InAl5As3P3 in P3m1, -1% biaxial strain in the (0001) plane | hybrid DFT (HSE06) | calculated E_gap: 1.14 eV
InGaS2Se in Cm, +2.25% biaxial strain in (001), no Poisson relaxation | vdW-DF-C09 | calculated E_g (direct): 0.494 eV
CuGeTe in Pmn2_1 | PET-MAD-S 1.6 (machine-learned potential) | average volume per atom: 21.2 Å^3/atom
PdMg5 in P-62m | DFT (r2SCAN) | volumetric mass density: 3.246 g/cc | nearest-neighbor distance averaged over all atoms: 2.931 angstrom | lattice parameter a: 5.290 angstrom | length of lattice vector c: 4.811 angstrom | average Mg-site bond length (12 nearest neighbors): 3.026 angstrom
Sc2SeS2 in Pm | vdW-DF2 | directionally averaged hole effective mass (harmonic mean): 0.438 mₑ | energy of mixing ΔE_mix (reference states: Sc2Se3 and Sc2S3, both in space group P21/m): 6.976 meV atom⁻¹
SrPd5 in P6/mmm | r²SCAN+rVV10+SOC | average volume per atom: 18.3 Å^3/atom; vs expt.: volume = 18.37 Å³/atom (diffraction)
Sr2BeSb2 in Cmc21 | PET-OMat-S (machine-learned potential) | average volume per atom: 32.4 Å^3/atom
Cu2HgBrCl2I in P1, biaxially strained by +0.8% in the (001) plane | hybrid DFT (HSE06) | lattice parameter a: 5.942 angstrom | unit cell dimension b: 5.994 angstrom | length of lattice vector c: 6.837 angstrom | volumetric mass density: 5.002 g/cc | nearest-neighbor distance averaged over all atoms: 2.442 angstrom | d_min(Cl–first shell): 2.326 angstrom
ordered Mg0.25Cd0.75Te in I-42m | DFT-PBEsol (remark: without LO-TO splitting) | highest-frequency Γ mode without LO–TO splitting: 245 cm⁻¹
K2HgSiSe4 in I-42m | PET-OMat-S (machine-learned potential) | min. optical phonon freq. at Γ (imag. as negative): 35.40 cm⁻¹
Nb2Ni in I4/mcm | PET-OMat-S (machine-learned potential) | average volume per atom: 15.8 Å^3/atom
1T-HfSe2 in P-3m1 | HSE06+D3(BJ) | min. optical phonon freq. at Γ (imag. as negative): 111.2 cm⁻¹